DFT results

Formula  Space group  Case  Theory  Remark  Result  measured
CuAsS  -  film, in (001) orientation,, roughly 11 Å in thickness, outermost As sites occupied by Li  DFT (PBEsol)  -  work function 4.45 eV  -
HfZrSeTe$_3$  No. 156  Sb$_{\mathrm{Te}}$ defect (site 2 of 6), site fraction 1/18  PBE+D3(BJ)  -  unit-cell parameter a 3.823 Å; c 25.71 Å; mean distance between the dopant and its 3 nearest neighbours 2.870 Å; change in average atomic volume -0.544 %  -
In$_3$P$_2$As (11-20) surface  No. 156  4.3-Å-thick slab  r2SCAN meta-GGA  -  electron affinity 3.49 eV  -
Na2HCl  R-3m  (11-20) surface, 7.4 Å film  DFT (PBEsol)  -  electron affinity 1.46 eV  -
GaAl$_2$N$_3$  No. 156  neutral V$_{\mathrm{Al}}$ defect (site 1 of 2), 24-atom simulation cell  PBE+D3(BJ)  doubtful: the moment doesn't fit the electron count, so bands are partly filled on this k-mesh  calculated largest gap near E$_F$ 1.788 eV; calculated E$_{gap}$ (HOMO-LUMO) 0.000 eV  GaAl2N3 (alloy, P63mc): band gap 4.87 eV (film, optical transmittance and reflectance)
W$_2$MoSi$_6$ (100) surface  No. 12  7.8-Å-thick slab  DFT (PBEsol)  -  surface energy σ 2.70 J m⁻²  -
GeGa2Te4  R3m  -  rev-vdW-DF2  -  formation energy -0.17 eV per atom  -
orthorhombic tridymite (silica)  No. 20  (110) face, 13.1-Å-thick slab  r2SCAN+rVV10  -  electron affinity 4.49 eV  SiO2 (amorphous): electron affinity 0.9 eV (300 K, approximate)
LuGaO$_3$  No. 12  -  rev-vdW-DF2  -  calculated band gap 2.99 eV  -
SnSiO$_4$  No. 113  -  r2SCAN meta-GGA  -  atomic volume 9.8 Å³/atom  -
lithium nitride hydride (001) surface  No. 88  12.3-Å-thick slab  rSCAN  -  calculated minimum direct band gap 1.359 eV  -
molybdenum trioxide-II  -  2D sheet, 2L  HSE06@PBE  -  ionization potential (IP) 9.57 eV  MoO3 (Pnma): ionisation energy 9.5 eV
YSc$_3$B$_8$  No. 191  -  AM05  -  electronic DOS in a window of about ±0.4 eV centered on the Fermi energy 0.310 states/eV per atom  -
GeCrTe$_3$  No. 148  2D sheet, 2L  r2SCAN+D3(BJ)  -  effective mass of electrons 0.32 mₑ  -
rutile tin dioxide (001) surface  No. 136  6.4-Å-thick slab  HSE06@PBE  -  calculated minimum direct band gap 2.428 eV  bulk SnO2 (rutile, P42/mnm): band gap 3.8 eV (powder, UV-vis-NIR diffuse reflectance)
indium monoselenide  -  Sn$_{\mathrm{In}}$ defect in a sheet, site fraction 1/24  HSE06+D3(BJ)  doubtful  total magnetization of the cell 1 μ_B  -
W7Mo  C2/m  neutral H interstitial, 32-atom cell  r2SCAN meta-GGA  -  electronic DOS in a window of about ±0.4 eV centered on the Fermi energy 0.445 states/eV per atom  -
B1 indium nitride (001) surface  -  11.6-Å-thick slab  r2SCAN meta-GGA  doubtful: it includes the strain energy of another functional's geometry  surface energy σ 0.99 J m⁻²  -
β-GaS  P63/mmc  sheet, 2 layers  PET-OMat-S+D3(BJ) (machine-learned potential)  -  cleaving energy 0.30 J m⁻²  -
boron phosphide  No. 194  2D sheet, 2L  r2SCAN meta-GGA  -  electron affinity 4.76 eV  -
TiTaC2  R-3m  neutral Ti vacancy, 28-atom cell, from the pure elements  MACE-MPA-0 (machine-learned potential)  -  formation enthalpy 6.15 eV  -
Hg$_2$ZnS$_2$Se (11-20) surface  No. 156  10.4-Å-thick slab  PBE+D3(BJ)  -  ionization potential (IP) 5.56 eV  -
Lu$_2$CaS$_4$  No. 141  In$_{\mathrm{Ca}}$ defect, site fraction 1/4  BLYP+D3  doubtful: it includes the strain energy of another functional's geometry  substitution energy E$_{sub}$ 3.63 eV  -
GaAl4As4Sb  R3m  -  DFT (PBE)  doubtful: it includes the strain energy of another functional's geometry  formation energy -0.38 eV per atom  -
WSnTe4  Imma  (110) surface, 5.6 Å film  r2SCAN meta-GGA  doubtful  work function 4.97 eV  -
In2TeS  Pmn21  (100) surface, 4.2 Å film  SevenNet-0 (machine-learned potential)  -  surface energy σ 0.05 J m⁻²  -
NiPt$_3$Pd$_2$Au$_2$  No. 42  -  DFT (PBE)  -  formation energy 0.04 eV per atom  -
Pt$_2$STe  -  neutral V$_{\mathrm{Te}}$ defect in a sheet, 36-atom supercell, elemental reference states  WC  doubtful: it includes the strain energy of another functional's geometry  formation enthalpy 1.05 eV  -
In$_2$Ga$_9$GeAs$_{12}$  No. 156  pair in the far arrangement  revPBE+D3(BJ)  doubtful: it includes the strain energy of another functional's geometry  energy change ΔE on forming the pair from isolated defects 0.115 eV  -
Na2SeO4  Fddd  (010) surface, 10.4 Å film  r2SCAN meta-GGA  -  average nearest-neighbor distance 1.837 Å; geometric slab thickness excluding atomic radii 9.594 Å; smallest interatomic separation 1.635 Å  -
IrSi$_2$  No. 225  neutral Ir$_{\mathrm{i}}$ defect, Si-rich limit, 48-atom supercell  r2SCAN meta-GGA  -  formation enthalpy 1.94 eV  -
HfVN$_2$ (11-20) surface  No. 187  3.6-Å-thick slab  DFT-LDA  -  magnetization M 0.33 μB per atom  -